Simulation summary

* AgCdPS4 in I-4, at the lattice parameters of NaCdPS4: TASK mean electron mass 0.32 m_e
* Cs2PuO2F4 in C2/m: PBEsol mean distance from the F site to its first shell of neighbours 2.168 Å
* TaTiRu2 in Pmma, (010)-plane biaxial strain: +1.5%, cell clamped out of plane: PET-MAD-S 1.6 (machine-learned potential) energy relative to the unstrained cell 8.307 meV/atom, mean in-plane stress, positive in tension 5.596 GPa
* Al8N4AsP3 in Cm: TPSSh calculated smallest direct gap 0.602 eV
* BaSr2CaMg4Co4Ge8 in I4/mmm: PBEsol (remark: without LO-TO splitting) top optical phonon 399 cm-1
* PdSe5SF2 in P1: r2SCAN+rVV10 energy of formation -0.51 eV/atom
* Ag (elemental silver) in Pm-3n: SCAN density of states within about 0.2 eV of the Fermi level 0.268 states/eV per atom
* ScAuSn in P-6m2: PBEsol (remark: without LO-TO splitting) top optical phonon 197 cm-1
* Pd2TeSe6 in P-31m: PBEsol lowest optical phonon at the zone centre (negative if imaginary) 62.25 cm⁻¹
* Ge2PbC2 in C2/m: r2SCAN volume 15.9 Å³/atom
* V2Al5Fe in Cmmm: r2SCAN net moment 0.63 μB/atom
* EuSrTi2O6 in I-42m, (001) biaxial strain, ε = -0.75%: MACE-MPA-0 (machine-learned potential) energy relative to the unstrained cell 1.290 meV/atom, mean in-plane stress, positive in tension -2.271 GPa
* SnSe2 (tin(IV) selenide) in P2_1/c: r2SCAN+D3(BJ) volume 31.9 Å³/atom; vs experiment: SnSe2 (P-3m1): volume = 25.74 Å³/atom (diffraction)
* BaSrLaFeO6 in F-43m: PBEsol+U (remark: not the ground state) net moment 0.30 μB/atom
* La3LuRu4Sn2 in Amm2: PET-OMat-S (machine-learned potential) energy of formation -0.34 eV/atom
* MnRh2In in P4/mmm, +2% biaxial strain in the (001) plane, other dimensions held: PBEsol+DMFT largest lasting moment of a d shell in the paramagnet 4.069 μB, largest instantaneous moment of a d shell 4.161 μB